{"formula": "SnSe2", "case": "two-dimensional (2D) nanosheet", "xc": "GGA-PBE", "calculated smallest direct gap [eV]": 1.117}
{"formula": "Pt4Pd", "sg": "R-3m", "xc": "SCAN", "density of states within about 0.2 eV of the Fermi level [states/eV per atom]": 1.723}
{"formula": "HfCoNiSi2", "sg": "I-4m2", "xc": "PET-OMat-S (machine-learned potential)", "volume [Å³ per atom]": 13.4}
{"formula": "GaAlN2", "sg": "P3m1", "case": "P3m1 site ordering, fraction of unlike pairs = 12%", "xc": "SevenNet-0 (machine-learned potential)", "volume [Å³ per atom]": 11.2}
{"formula": "MgGe2SnTe5", "sg": "P3m1", "xc": "rev-vdW-DF2", "lattice constant a [Å]": 4.258, "lattice constant c [Å]": 16.32, "density [g/cm³]": 6.002, "mean distance to the nearest neighbour [Å]": 2.935}
{"formula": "Si6GeSn5", "sg": "P3m1", "xc": "GGA-PBE", "volume [Å³ per atom]": 26.8}
{"formula": "Cr3Si", "sg": "Pm-3n", "xc": "WC", "density of states within about 0.2 eV of the Fermi level [states/eV per atom]": 0.676}
{"formula": "RbCl", "sg": "Pm-3m", "case": "+1% biaxial strain in the (110) plane", "xc": "GGA-PBEsol", "calculated band gap [eV]": 4.87, "measured": "unstrained RbCl (Fm-3m): band gap = 8.5 eV"}
{"formula": "cubic perovskite RbZnF3", "sg": "Pm-3m", "case": "shear strain of +2.25% between the [110] and [001] directions", "xc": "GGA-PBEsol", "static dielectric constant": 8.1}
{"formula": "ZrTiSe4", "case": "two-dimensional (2D) nanosheet, in-plane εxx = εyy = -0.8%", "xc": "GFN1-xTB (tight binding)", "lowest optical phonon at the zone centre (negative if imaginary) [cm⁻¹]": 45.16}
{"formula": "SrCaSn2O6", "sg": "Imm2", "xc": "rigid-ion Morse (force field)", "remark": "without LO-TO splitting", "highest zone-center phonon frequency [cm⁻¹]": 850}
{"formula": "ZnAl2GeO6", "sg": "P-6m2", "xc": "r²SCAN", "density of states within about 0.2 eV of the Fermi level [states/eV per atom]": 0.069}
{"formula": "FeS", "sg": "F-43m", "xc": "GGA-PBE", "density [g/cm³]": 4.806, "mean distance to the nearest neighbour [Å]": 2.145, "lattice constant a [Å]": 4.953, "shortest distance from Fe to another atom [Å]": 2.145, "measured": "FeS (phase not stated): density = 4.84 g/cm³ (293 K)"}
{"formula": "B2 LiCl", "xc": "rev-vdW-DF2", "volume [Å³ per atom]": 17.3, "measured": "LiCl (Fm-3m): volume = 17.00 Å³/atom (diffraction)"}
{"formula": "hcp Ni", "sg": "P63/mmc", "xc": "r²SCAN", "lowest optical phonon at the zone centre (negative if imaginary) [cm⁻¹]": 110.4}
{"formula": "PbCdTe2", "sg": "I4/mcm", "xc": "GGA-PBE", "calculated smallest direct gap [eV]": 0.408}